{"compound": "KFe2As2 (potassium iron arsenide)", "space_group": "I4/mmm", "method": "GGA-PBEsol", "magnetic moment [μB/atom]": 0.29}
{"compound": "FeNiI4", "space_group": "P21/m", "system": "sheet, 1 layer", "method": "r²SCAN", "magnetic moment [μB/atom]": 1.00}
{"compound": "YFe2B2 (yttrium iron boride)", "space_group": "I4/mmm", "method": "r²SCAN", "magnetic moment [μB/atom]": 0.42}
{"compound": "MgMn6SnGe5 (magnesium manganese tin germanide)", "space_group": "P-6m2", "method": "r²SCAN", "magnetic moment [μB/atom]": 1.14}
{"compound": "Mn2Cu3 intermetallic", "space_group": "C2/m", "method": "GGA-PBE", "magnetic moment [μB/atom]": 1.34}
{"compound": "TiNb2Co9", "space_group": "Cmmm", "method": "GGA-PBE", "magnetic moment [μB/atom]": 0.36}
{"compound": "Fe2CoAl", "space_group": "P4/mmm", "method": "GGA-PBEsol", "magnetic moment [μB/atom]": 1.36}
{"compound": "CdCl2-type I2Ni", "method": "PBE+D3(BJ)", "remark": "not the ground state", "magnetic moment [μB/atom]": 0.67}
{"compound": "Fe2CoNi intermetallic", "space_group": "Imm2", "system": "(100)-oriented surface, slab thickness = 6.2 Å", "method": "DFT-LDA", "magnetic moment [μB/atom]": 1.98}
{"compound": "dhcp Co", "experiment": "Co (phase not stated): saturation moment per atom 1.72 μB (at absolute zero)", "method": "RPBE", "magnetic moment [μB/atom]": 1.65}
{"compound": "NaMnP (sodium manganese phosphide)", "space_group": "P4/nmm", "system": "(100)-oriented surface, slab thickness = 5.6 Å", "method": "GGA-PBE", "magnetic moment [μB/atom]": 0.78}
{"compound": "FeCo3 intermetallic", "system": "(001)-oriented film, roughly 8 Å in thickness, a {111} face of the cubic parent, outermost iron substituted with copper", "method": "DFT-LDA", "magnetic moment [μB/atom]": 1.20}
{"compound": "Cr2Te3 (chromium telluride)", "space_group": "R-3", "experiment": "Cr2Te3 (P-31c): net moment 0.8 μB/atom (from magnetisation measurements)", "method": "GGA-PBEsol", "magnetic moment [μB/atom]": 1.21}
{"compound": "bcc Fe(110) surface", "space_group": "Im-3m", "system": "slab thickness = 13.8 Å", "method": "GGA-PBE", "magnetic moment [μB/atom]": 2.26}
{"compound": "ilmenite CoO3Ti(0001) surface", "system": "slab thickness = 9.2 Å", "method": "GGA-PBEsol", "magnetic moment [μB/atom]": 0.60}
{"compound": "Fe3Co2Ir2In intermetallic", "space_group": "Pmmm", "method": "r²SCAN", "magnetic moment [μB/atom]": 1.78}
{"compound": "CoCu intermetallic", "space_group": "P-6m2", "system": "(11-20)-oriented surface, slab thickness = 6.2 Å", "method": "optB86b-vdW", "magnetic moment [μB/atom]": 0.84}
{"compound": "Cu2Sb-type AlGeMn(100) surface", "space_group": "P4/nmm", "system": "slab thickness = 7.7 Å", "method": "GGA-PBE", "magnetic moment [μB/atom]": 0.79}
{"compound": "MnFe2Ni3 intermetallic", "space_group": "Pmmm", "system": "(110)-oriented surface, slab thickness = 6.1 Å", "method": "GGA-PBEsol", "magnetic moment [μB/atom]": 1.79}
{"compound": "MnFePtNi intermetallic", "space_group": "P4mm", "method": "rev-vdW-DF2", "magnetic moment [μB/atom]": 1.81}
{"compound": "VF2", "space_group": "P42/mnm", "system": "(001) surface, 6.6 Å film", "method": "LDA+U", "magnetic moment [μB/atom]": 1.00}
{"compound": "MnP (manganese phosphide)", "system": "(100)-oriented film, ~8 Å thick, outermost P replaced by Te", "method": "LDA (VWN)", "magnetic moment [μB/atom]": 1.14}
{"compound": "Co3Fe3Ge2LiSi2", "space_group": "R3m", "method": "GGA-PBE", "magnetic moment [μB/atom]": 0.53}
{"compound": "RhCo intermetallic", "space_group": "P-6m2", "method": "LDA (VWN)", "magnetic moment [μB/atom]": 1.07}
{"compound": "Fe2Ni", "space_group": "I4/mmm", "system": "(110) surface, 6.9 Å film", "method": "GGA-PBEsol", "magnetic moment [μB/atom]": 2.00}
{"compound": "FeSe", "system": "(10-10) film, about 10 Å thick, with S for the outermost Se", "method": "DFT-LDA", "magnetic moment [μB/atom]": 1.05}
{"compound": "CoPt intermetallic", "space_group": "R-3m", "system": "(11-20)-oriented surface, slab thickness = 8.0 Å", "method": "DFT-LDA", "magnetic moment [μB/atom]": 1.12}
{"compound": "IrCo6", "space_group": "R-3", "method": "DFT-LDA", "magnetic moment [μB/atom]": 1.17}
{"compound": "TaMn intermetallic", "space_group": "Cmmm", "method": "r²SCAN", "magnetic moment [μB/atom]": 0.88}
{"compound": "NiO6PbSrW", "space_group": "F-43m", "method": "GGA-PBEsol", "magnetic moment [μB/atom]": 0.20}
{"compound": "PdNi2 intermetallic", "space_group": "P-3m1", "method": "revPBE", "magnetic moment [μB/atom]": 0.56}
{"compound": "tolbachite (Cl2Cu)", "space_group": "C2/m", "method": "PBE+D3(BJ)", "magnetic moment [μB/atom]": 0.33}